DFT results

Compound  Symmetry  Case  lab value  Method  Remark  Result
TiNbCN  I-4m2  -  -  rVV10  -  N(E) within ~0.4 eV of E_F 0.347 states/eV per atom
MnNiSeTe  #156  (112̄0) surface plane, 7.8 Å slab  -  PBE  doubtful  calculated VBM–CBM gap 0.00 eV
Ge₂BiSb₃Te₈  #1  Sn atom occupying a Ge lattice site (site 2 of 2), 1 of 4 replaced  -  PBEsol  -  cell parameter a 4.296 Å; b-axis length 7.368 Å; lattice constant c 13.36 Å; mean distance between the dopant and its 6 nearest neighbours 3.039 Å; relative change in volume per atom 1.289 %
ScLaBiFeO₆  #146  neutral F at an interstitial site, cell size N_atoms = 30  -  r²SCAN+rVV10  not the ground state  net magnetic moment of the simulation cell (spin only) 14 Bohr magnetons; largest atomic spin magnetic moment 3.924 Bohr magnetons
HfZr₃N₄  #47  O atom occupying a N lattice site (site 3 of 3), 1 of 16 replaced  -  PBE  -  cell parameter a 3.239 Å; b-axis length 4.582 Å; lattice constant c 6.488 Å; mean distance between the dopant and its 6 nearest neighbours 2.369 Å; relative change in volume per atom 0.114 %
MnBr₂ (manganese bromide)  #12  Ag atom occupying a Mn lattice site, 1 of 12 replaced  MnBr2 (P-3m1): band gap 5.1 eV (film, 2 layers, 1.7 K, scanning tunnelling spectroscopy)  r²SCAN+rVV10  doubtful: the moment doesn't fit the electron count, so bands are partly filled on this k-mesh  calculated maximum bandgap in the neighbourhood of the Fermi energy 2.559 eV; calculated energy of the lowest unoccupied state relative to the highest occupied state 0.000 eV
GaAlN₂  #8  (010) surface plane, 6.3 Å slab  -  PBE0@PBE  -  calculated direct band gap 4.206 eV
Al₂SbAs  #115  -  -  PBE  -  energy of mixing ΔE_mix (reference states: AlSb and AlAs, both in space group F4̄3m) 34.37 meV/atom
In₂GaAl₃P₃As₃  #8  -  -  PBEsol  -  atomic volume 23.2 Å^3/atom
ZrNbP  #62  (001) surface plane, 16.5 Å slab  -  WC  -  workfunction 3.61 eV
rucklidgeite (PbBi₂Te₄)  #166  free-standing 2D crystal, number of layers: 2  -  PBE  -  IP 4.27 eV
Si3CGe2  P3m1  -  -  PET-OMat-S (machine-learned potential)  -  atomic volume 17.7 Å^3/atom
As2Te3  -  neutral Te vacancy (site 2 of 2) in a sheet, 30-atom cell  -  r²SCAN  -  conduction band minimum below the vacuum level 3.85 eV
HfSe2  P-3m1  N substituting for Se, under -0.5% of biaxial strain in the (0001) plane, 25% N  -  PBEsol  doubtful  net magnetic moment of the simulation cell (spin only) 0.359 Bohr magnetons; largest atomic spin magnetic moment 0.096 Bohr magnetons
vacancy-ordered double perovskite cesium hexaiodotellurate  -  -  -  HSE06@PBE  -  calculated direct band gap 2.151 eV
PdCd3  -  (111) film, about 7 Å thick  -  PBEsol  -  N(E) within ~0.2 eV of E_F 0.444 states/eV per atom
Sn₄S₇Se  #6  -  -  HSE06  -  calculated VBM–CBM gap 1.89 eV
chalcopyrite copper gallium selenide  -  (110) surface plane, 3.9 Å slab  -  PET-OMAD-S (machine-learned potential)  -  surface energy σ 0.35 J m⁻²
In₂GaSb₃  #44  (010) surface plane, 13.5 Å slab  -  PBEsol  -  conduction band minimum below the vacuum level 4.19 eV
CdHgSeTe  #156  (112̄0) surface plane, 6.8 Å slab  -  PET-MAD-S 1.6 (machine-learned potential)  -  surface energy σ 0.24 J m⁻²
Hf2ZrVTiN5  Imm2  -  -  PBE  -  magnetization M 0.12 Bohr magnetons per atom
CaN₂ (calcium diazenide)  #139  -  -  LDA  -  N(E) within ~0.4 eV of E_F 0.449 states/eV per atom
SiGe  #6  -  -  PBEsol  -  cell parameter a 6.797 Å; b-axis length 3.934 Å; lattice constant c 6.798 Å
In (indium)  #139  (001) surface plane, 6.7 Å slab  In (I4/mmm): mean surface energy 0.63 J/m² (generally measured just below melting point)  WC  doubtful: it includes the strain energy of another functional's geometry  surface energy σ 0.47 J m⁻²